| compound | space group | system | method | remark | result | experimental value |
|---|---|---|---|---|---|---|
| SnGe₂SiO₈ | No. 44 | at 4 GPa | r²SCAN | - | calculated E_g 2.79 eV | - |
| vaterite CaCO₃ (Ama2 model) | - | -1% biaxial strain in the (001) plane | GGA-PBE | - | calculated E_g 4.51 eV | - |
| hafnium zirconium titanium oxide Hf₂ZrTiO₈ | No. 25 | - | GGA-PBE | doubtful | hole effective mass m_h* harmonically averaged over directions 1.222 m0 | - |
| titanium molybdenum rhenium sulfide TiMo₂ReS₈ | No. 156 | +3% biaxial strain in the (0001) plane | RPBE | - | largest single-site spin moment (m_max) 0.041 Bohr magnetons | - |
| SrCaTiSnO6 | I-4 | - | SevenNet-0 (machine-learned potential) | - | average volume per atom 12.6 Å³/atom | - |
| ZrTiSi4 | F222 | at 2.5 GPa | GGA-PBE | - | average volume per atom 15.2 Å³/atom | - |
| TaMo3Se8 | Imm2 | +1% biaxial strain in the (010) plane, other dimensions held | GGA-PBE | doubtful | density of electronic states g(E) within roughly 0.4 eV on either side of the Fermi level 0.262 states/eV per atom | - |
| intermetallic Zn₃Bi₂ | No. 224 | at 6 GPa | PW91 | - | calculated E_g 0.00 eV | - |
| Na₂CoO₂F | No. 164 | - | PBE+U | - | formation energy from the elements -2.00 eV/atom | - |
| sodium silver mercury oxide NaAgHgO₂ | No. 107 | - | r²SCAN | - | density of electronic states g(E) within roughly 0.2 eV on either side of the Fermi level 0.091 states/eV per atom | - |
| Si₂GeSn | No. 115 | -2.4% biaxial strain in the (001) plane | LDA | - | unit-cell edge length a 3.950 angstrom; unit cell dimension c 5.862 angstrom; volumetric mass density 4.493 g/cm3; average nearest-neighbor distance ⟨d_NN⟩ 2.428 angstrom; minimum first-shell coordination distance d_min of Sn 2.527 angstrom; maximum first-shell bond length around tin 2.527 angstrom | - |
| hafnium zirconium tin sulfide HfZr₂SnS₈ | No. 12 | - | WC | doubtful: it includes the strain energy of another functional's geometry | formation energy from the elements -1.25 eV/atom | - |
| barium strontium zirconium oxide BaSrZr₂O₆ | No. 63 | +0.8% biaxial strain in the (001) plane | GGA-PBE | - | electron effective mass m* 0.62 m0 | - |
| magnesium oxide MgO | No. 136 | - | GLLB-SC | - | hole effective mass m_h* harmonically averaged over directions 2.541 m0 | - |
| K₂Ag₂SeTe | No. 99 | +1.6% uniaxial strain along [001] | HSE06@PBE | - | calculated direct band gap 1.386 eV | - |
| intermetallic MnPt₂Ni₉ | No. 164 | - | GGA-PBE | - | net magnetic moment μ 0.75 μB/atom | - |
| HfSiTe | No. 129 | - | rev-vdW-DF2 | doubtful | density of electronic states g(E) within roughly 0.2 eV on either side of the Fermi level 0.226 states/eV per atom | - |
| scandium yttrium nitride ScYN₂ | No. 123 | - | GGA-PBEsol | - | bulk modulus 186 GPa | - |
| Na₂Au₂TeSe | No. 99 | at 1 GPa | PBEsol0 | doubtful: the k-mesh, or the interpolation on it, may be too coarse | calculated E_g 0.69 eV | - |
| W₄SSe₇ | No. 156 | - | HSE06@PBE | - | calculated direct band gap 1.583 eV | - |
| cadmium zinc sulfide CdZnS₂ | No. 156 | - | GGA-PBE | - | unit-cell edge length a 4.008 angstrom; unit cell dimension c 6.631 angstrom; volumetric mass density 4.355 g/cm3; average nearest-neighbor distance ⟨d_NN⟩ 2.412 angstrom | - |
| Cd₂GeSiO₆ | No. 146 | - | LDA | - | average volume per atom 10.6 Å³/atom | - |
| manganese zinc telluride Mn₂ZnTe₃ | No. 164 | - | MACE-MPA-0 (machine-learned potential) | - | average volume per atom 24.2 Å³/atom | - |
| ruthenium tungsten vanadium oxide Ru₂WVO₈ | No. 65 | - | optB88-vdW | - | density of electronic states g(E) within roughly 0.4 eV on either side of the Fermi level 0.601 states/eV per atom | - |
| scandium gallium oxide ScGa₃O₆ | No. 8 | - | mBJ | - | electron effective mass m* 0.42 m0 | - |
| GeSSe | No. 156 | -2.4% biaxial strain in the (0001) plane | RPBE+D3 | - | average volume per atom 21.3 Å³/atom | - |
| molybdenum cobalt nickel silicide Mo₂Co₂NiSi₄ | No. 156 | +1.5% biaxial strain in the (0001) plane | PET-MAD-S 1.6 (machine-learned potential) | - | strain energy E_s 6.392 meV/atom; average in-plane stress (tensile positive) 4.945 GPa | - |
| PbB₂SnO₆ | No. 148 | - | GGA-PBE | - | average volume per atom 12.5 Å³/atom | - |
| MgGeO₃ | No. 155 | -2.4% biaxial strain in the (0001) plane | SevenNet-l3i5 (machine-learned potential) | - | average volume per atom 9.7 Å³/atom | unstrained MgGeO3 (C2/c): volume = 10.88 Å³/atom (293 K, diffraction) |
| tin zinc oxide Sn₃ZnO₄ | No. 99 | - | PBE+rVV10L | doubtful: it includes the strain energy of another functional's geometry | formation energy from the elements -1.29 eV/atom | - |
| scandium indium nitride Sc₇InN₈ | No. 10 | at 12 GPa | GGA-PBE | doubtful | electron effective mass m* 0.24 m0 | - |
| WMo3S8 | - | sheet, +4.5% uniaxial strain along a shortest lattice vector | r²SCAN | - | hole effective mass m_h* harmonically averaged over directions 1.802 m0; strain energy E_s 21.70 meV/atom; σ_2D (uniaxial, tensile positive) 5.097 N/m | - |